Calculated properties

Calculations on Ra3CoScO6 (Pc, #7) with DFT (r2SCAN) yield an atomic volume of 17.7 Å³ per atom.

With DFT (r2SCAN), we obtain for GaAs: GaAs with 1 Te added and 3 As removed, in charge state −1, structure 3aa293 an energy relative to the starting structure of -0.60 eV.

With DFT (r2SCAN), we obtain for the (121) surface plane of Tb3Cu4Si4 (Immm, #71) (remark: on (121), nearest to Si and Tb) a r2SCAN E_act for surface dissociation of H2 (gas-phase initial state) of 0.19 eV, a r2SCAN activation energy for dissociation of adsorbed H2 of 0.40 eV and a H2 dissociation TS energy (r2SCAN) of 0.19 eV.

When Th2SbN2 (I4/mmm) is measured, the volume is 22.25 Å³/atom (diffraction). With DFT (r2SCAN), we obtain for Th2SbN2 (I4/mmm, #139) an atomic volume of 22.8 Å³ per atom.